Simulation summary

Crystal	Space group	Case	Functional	Remark	Result	expt.
Pd-Ni-Al compound PdNiAl$_4$	P4/mmm	-	SCAN	doubtful: it includes the strain energy of another functional's geometry	energy of formation -0.5 eV per atom	-
CaPbPBr	Pmm2	-	PBEsol	-	lowest optical phonon at the zone centre (negative if imaginary) -27.70 cm⁻¹	-
NaCl-type MnTe	-	-	PBE	not the ground state	bulk modulus 45 GPa	MnTe (P63/mmc): bulk modulus 54 GPa
Tl$_6$NbAsSe$_8$	P$\bar{4}$3m	-3% equibiaxial strain in (001)	PBE	-	hole mass (harmonic mean over directions) 0.828 m_e; energy relative to the unstrained cell 7.529 meV/atom; mean in-plane stress, positive in tension -1.251 GPa	-
Fe-Co-Ni compound Fe$_3$Co$_2$Ni	P4/mmm	+1.5% equibiaxial strain in (001)	PET-OMat-S (machine-learned potential)	-	energy relative to the unstrained cell 1.937 meV/atom; mean in-plane stress, positive in tension 2.043 GPa	-
ZrO2	P42/nmc	-1.5% biaxial strain in the (100) plane	PBE	-	volume 11 Å³ per atom	unstrained ZrO2 (P42/nmc): volume 11.13 Å³/atom (diffraction)
Pb2HfTiO6	P4/mmm	started as Pmmm	PBEsol	-	energy relative to the P4/mmm structure 0.00 meV/atom	-
manganese indium antimonide (Mn$_2$InSb)	P$\bar{6}$m2	-	PBEsol	-	density of states within about 0.4 eV of the Fermi level 0.723 states/eV per atom; spin polarisation near the Fermi level -18.18 %; largest spin moment on one atom 2.422 μB	-
GaAlNSb	R3m	-	PBEsol	-	energy of formation 0.0 eV per atom	-
wurtzite SiC	-	+1.5% equibiaxial strain in (0001)	PET-OMat-S (machine-learned potential)	-	energy relative to the unstrained cell 8.310 meV/atom; mean in-plane stress, positive in tension 8.198 GPa	-
Fe-Co-Ni compound Fe$_4$Co$_3$Ni	P4/mmm	-	PBE	-	density of states within about 0.2 eV of the Fermi level 1.066 states/eV per atom; spin polarisation near the Fermi level -71.68 %; largest spin moment on one atom 2.752 μB	-
Ir-Cu-Al compound IrCu$_2$Al$_6$	P2/m	-	r2SCAN	-	mean distance from the Ir site to its 10 nearest neighbours 2.575 Å	-
cesium tin sulfide (Cs$_4$SnS$_4$)	P$\bar{4}$3m	-	PET-MAD-S 1.6 (machine-learned potential)	-	bulk modulus 15 GPa	-
SiGe7	Pmm2	+2% biaxial strain in the (100) plane, other dimensions held	PBE0	doubtful: the run may have ended in a false, metastable or unconverged electronic or spin state	computed band gap 0.5 eV	-
Pt$_4$S$_3$Se$_5$	P3m1	+4.5% shear, axes [0001] and [1$\bar{1}$00]	rev-vdW-DF2	-	density of states within about 0.4 eV of the Fermi level 0.222 states/eV per atom; energy relative to the unstrained cell 3.955 meV/atom; shear stress 1.364 GPa	-
wurtzite BeS	P6$_3$mc	-	PBE	-	elastic constant C33 212.8 GPa; elastic constant C44 54.66 GPa	-
cobalt zirconium tantalum oxide (CoZrTa$_2$O$_8$)	P2	-	PBE+U	-	lattice constant a 4.816 Å; lattice constant b 5.790 Å; lattice constant c 5.159 Å; β of the conventional cell 91.20 °	-
Si$_2$Mo$_2$CN	Cmmm	-	MACE-MPA-0 (machine-learned potential)	doubtful: it relaxed to a cell whose proportions differ from the given one's by over 8%	volume 11 Å³ per atom	-
tin platinum selenide (SnPtSe$_4$)	P$\bar{3}$m1	-	rVV10	-	density of states within about 0.2 eV of the Fermi level 0.187 states/eV per atom	-
barium strontium niobium oxide (BaSrNb$_2$O$_6$)	P4/mmm	+6.75% shear, axes [110] and [001]	PBE	-	density of states within about 0.2 eV of the Fermi level 0.258 states/eV per atom	-
In$_2$GaAs$_2$Sb	Imm2	-	LDA	-	volume 28 Å³ per atom	-
Zn$_2$SnGeN$_4$	Pc	+1% uniaxial strain parallel to [100]	LDA	-	computed smallest direct gap 0.971 eV	-
Y$_2$PN	P4/mmm	-	PW91	-	volume 19 Å³ per atom	-
WMoS$_2$Se$_2$	Cm	+1.2% shear, axes [010] and [001]	GFN1-xTB (tight binding)	doubtful: it relaxed to a cell whose proportions differ from the given one's by over 8%	computed smallest direct gap 1.620 eV	WMoS2Se2 (alloy, P63/mmc): optical gap 1.74 eV (nanostructure, UV-Vis absorbance)
Mo-Ru compound MoRu	P$\bar{6}$m2	pressure: 5 GPa	PBEsol	-	lowest optical phonon at the zone centre (negative if imaginary) 138.4 cm⁻¹	-
chalcopyrite CuInS$_2$	-	under uniaxial strain of +1.5% in the [110] direction, other dimensions fixed	PBEsol	-	energy relative to the unstrained cell 1.358 meV/atom; uniaxial stress, positive in tension 1.710 GPa	-
niobium aluminum antimonide (Nb$_6$AlSb)	Pm$\bar{3}$	-	PBE+D2	doubtful: it includes the strain energy of another functional's geometry	energy of formation -0.2 eV per atom	-
KNbO2S	P4mm	+3% biaxial strain in the (001) plane	GW (G0W0@PBE)	-	computed band gap 2.8 eV	-
Al$_3$B$_5$N$_8$	Pmm2	pressure: 2 GPa	rev-vdW-DF2	-	volume 10 Å³ per atom	-
Na-Y-Pd compound NaYPd$_{10}$	P6/mmm	-	SevenNet-l3i5 (machine-learned potential)	-	bulk modulus 125 GPa	-
VCrMo₂N₄	P3̄m1, No. 164	ε_biax = -1.2% in the (0001) plane	SevenNet-0 (machine-learned potential)	-	energy relative to the unstrained cell 6.492 meV/atom; mean in-plane stress, positive in tension -9.571 GPa	-
In$_2$PAs	P3m1	-1% uniaxial strain parallel to [0001]	PBEsol	-	lowest optical phonon at the zone centre (negative if imaginary) 42.89 cm⁻¹	-